LDA run on rhombohedral SnGe (R-3m, #166), (0001) biaxial strain, ε = -2% finished: DOS near E_F (about ±0.2 eV) = 0.182 states/eV per atom, average electron speed at the Fermi level = 5.913 10⁵ m/s
r2SCAN+rVV10 run on orthorhombic Sr3Fe2O5 (Immm, #71), 6 GPa finished: DOS near E_F (about ±0.2 eV) = 0.223 states/eV per atom, spin polarization P close to the Fermi level = -68.62 %, largest atomic spin magnetic moment = 3.202 μB; vs measured: Sr3Fe2O5 (Immm) at ambient pressure: ordered moment = 2.76 μB (for Fe, 1.4 K, neutron powder diffraction)
r2SCAN+D3(BJ) run on monoclinic SnPdTe3S (Cm, #8) (remark: doubtful) finished: DOS near E_F (about ±0.2 eV) = 0.390 states/eV per atom, G_Hill = 9.78 GPa, Young's modulus (Voigt–Reuss–Hill average) = 27.64 GPa, ν_H = 0.413
HSE06 run on orthorhombic ZrAuInSn (Pmmm, #47) finished: DOS near E_F (about ±0.2 eV) = 0.365 states/eV per atom, average electron speed at the Fermi level = 6.805 10⁵ m/s
HSE06 run on tetragonal In2NAs (P-4m2, #115), (001) biaxial strain, ε = -2.4% finished: DOS near E_F (about ±0.2 eV) = 0.161 states/eV per atom, average electron speed at the Fermi level = 3.093 10⁵ m/s
sX-LDA run on MgHf2Zr (P4mm) finished: DOS near E_F (about ±0.2 eV) = 0.852 states/eV per atom, average electron speed at the Fermi level = 3.414 10⁵ m/s
r²SCAN run on trigonal MgLuPt2Al2 (P-3m1, #164), using the MgLaPt2Al2 cell parameters finished: DOS near E_F (about ±0.2 eV) = 0.477 states/eV per atom, direction-averaged Drude plasma frequency = 5.466 eV, intraband plasma frequency ω_p (E ∥ ab) = 6.080 eV, c-axis Drude plasma frequency = 3.963 eV, ρ × λ (directional average) = 11.98 10⁻¹⁶ Ω m², in-plane ρλ product = 10.63 10⁻¹⁶ Ω m²
PBEsol run on rhombohedral MgLuCu3Ag (R3m, #160) finished: DOS near E_F (about ±0.2 eV) = 0.506 states/eV per atom, G_Hill = 48.90 GPa, Young's modulus (Voigt–Reuss–Hill average) = 127.3 GPa, elastic stiffness coefficient c11 = 177.0 GPa, elastic stiffness coefficient c12 = 69.99 GPa, elastic stiffness coefficient c13 = 72.24 GPa
r²SCAN run on SrAgZn2Al (Imm2) finished: DOS near E_F (about ±0.2 eV) = 0.487 states/eV per atom, direction-averaged Drude plasma frequency = 5.802 eV, ρ × λ (directional average) = 11.64 10⁻¹⁶ Ω m²
r²SCAN run on orthorhombic ReRh2 (Cmcm, #63), (010) biaxial strain, ε = -1% finished: DOS near E_F (about ±0.2 eV) = 0.589 states/eV per atom, strain energy per atom = 5.953 meV per atom, average in-plane normal stress (+ tensile, − compressive) = -7.056 GPa
optB88-vdW run on orthorhombic HfNb2CN2 (Immm, #71) finished: DOS near E_F (about ±0.2 eV) = 0.433 states/eV per atom
PBEsol run on hexagonal metallic rhodium (Rh) (P63/mmc, #194) finished: DOS near E_F (about ±0.2 eV) = 1.417 states/eV per atom, G_Hill = 153.9 GPa, Young's modulus (Voigt–Reuss–Hill average) = 393.5 GPa, energy relative to fcc = 20.17 meV per atom, ν_H = 0.279, aggregate compressional wave velocity V_P = 6.298 km s⁻¹; vs measured: Rh (Fm-3m): shear modulus = 150 GPa (298 K), longitudinal speed of sound = 6 km/s (polycrystal); Rh (fcc, Fm-3m): Young's modulus = 378 GPa (293 K, dynamic), Poisson's ratio = 0.26
vdW-DF3-opt2 run on tetragonal Ti4Zn (I4/mmm, #139), (100) biaxial strain, ε = -1.2% finished: DOS near E_F (about ±0.2 eV) = 1.317 states/eV per atom
PBEsol run on tetragonal ScZrRuCo (P4mm, #99), (100) biaxial strain, ε = +1.2% finished: DOS near E_F (about ±0.2 eV) = 0.427 states/eV per atom, average electron speed at the Fermi level = 3.363 10⁵ m/s, strain energy per atom = 4.655 meV per atom, average in-plane normal stress (+ tensile, − compressive) = 3.833 GPa
HSEsol run on MoPt2-type VPt2 (Immm), -0.75% biaxial strain in the (010) plane finished: DOS near E_F (about ±0.2 eV) = 0.458 states/eV per atom, average electron speed at the Fermi level = 6.927 10⁵ m/s, strain energy per atom = 1.701 meV per atom, average in-plane normal stress (+ tensile, − compressive) = -2.900 GPa
r2SCAN+SOC run on tetragonal BaAg3In (I4mm, #107) finished: DOS near E_F (about ±0.2 eV) = 0.448 states/eV per atom
LDA (VWN) run on Mo2IrSi3 (P4/mmm) finished: DOS near E_F (about ±0.2 eV) = 0.618 states/eV per atom
HSE12s run on orthorhombic NiAlGa (Amm2, #38), using the NiZnGa cell parameters (remark: doubtful: the k-mesh, or the interpolation on it, may be too coarse) finished: DOS near E_F (about ±0.2 eV) = 0.322 states/eV per atom
r2SCAN+SOC run on CsCl-type cobalt monosilicide, strained +6.75% in shear between [001] and [110] finished: DOS near E_F (about ±0.2 eV) = 0.566 states/eV per atom, largest atomic spin magnetic moment = 0.920 μB, maximum magnitude of the site-projected orbital moment = 0.017 μB
WC run on hexagonal Pt3Cd (P-6m2, #187) finished: DOS near E_F (about ±0.2 eV) = 1.096 states/eV per atom, average electron speed at the Fermi level = 3.708 10⁵ m/s
HSE06 run on cubic Ca2PdPt (Fm-3m, #225) finished: DOS near E_F (about ±0.2 eV) = 0.232 states/eV per atom
SCAN run on ZnRuAs (P-62m) finished: DOS near E_F (about ±0.2 eV) = 0.369 states/eV per atom
r²SCAN run on tetragonal VIr5 (P4/mmm, #123) finished: DOS near E_F (about ±0.2 eV) = 0.833 states/eV per atom
r²SCAN run on CaLaAg2As2 (P-3m1), on the lattice of CaLaPd2As2 finished: DOS near E_F (about ±0.2 eV) = 0.313 states/eV per atom, direction-averaged Drude plasma frequency = 2.715 eV, intraband plasma frequency ω_p (E ∥ ab) = 3.082 eV, c-axis Drude plasma frequency = 1.766 eV, ρ × λ (directional average) = 29.49 10⁻¹⁶ Ω m², in-plane ρλ product = 23.33 10⁻¹⁶ Ω m²
PBEsol run on tetragonal BaAuAgGe2 (I-4m2, #119) finished: DOS near E_F (about ±0.2 eV) = 0.356 states/eV per atom, G_Hill = 35.08 GPa, Young's modulus (Voigt–Reuss–Hill average) = 90.65 GPa, elastic stiffness coefficient c11 = 126.8 GPa, elastic stiffness coefficient c12 = 32.57 GPa, elastic stiffness coefficient c13 = 55.70 GPa
r²SCAN run on ZnSbAs2 (Cm) finished: DOS near E_F (about ±0.2 eV) = 0.337 states/eV per atom
HISS run on hexagonal BaTiAs2 (P63/mmc, #194), +3.6% (0001) biaxial strain, out-of-plane dimension fixed finished: DOS near E_F (about ±0.2 eV) = 0.106 states/eV per atom, strain energy per atom = 26.95 meV per atom, average in-plane normal stress (+ tensile, − compressive) = 4.695 GPa
r²SCAN run on orthorhombic RhPt2 (Immm, #71) finished: DOS near E_F (about ±0.2 eV) = 1.830 states/eV per atom, average electron speed at the Fermi level = 3.681 10⁵ m/s
HSE06 run on Sc3Ru2Cu (Cmmm) finished: DOS near E_F (about ±0.2 eV) = 0.310 states/eV per atom
LDA run on tetragonal Ir6SiGe (I-42m, #121), uniaxial [001] strain of +2.25% finished: DOS near E_F (about ±0.2 eV) = 0.548 states/eV per atom, strain energy per atom = 8.157 meV per atom, tension-positive uniaxial stress = 8.304 GPa
optB88-vdW run on BaRh2GeP (I4mm) finished: DOS near E_F (about ±0.2 eV) = 0.434 states/eV per atom
r²SCAN run on tetragonal LaMgPtGe2 (I-4m2, #119) finished: DOS near E_F (about ±0.2 eV) = 0.255 states/eV per atom, direction-averaged Drude plasma frequency = 3.900 eV, intraband plasma frequency ω_p (E ∥ ab) = 4.046 eV, c-axis Drude plasma frequency = 3.588 eV, ρ × λ (directional average) = 22.56 10⁻¹⁶ Ω m², in-plane ρλ product = 22.30 10⁻¹⁶ Ω m²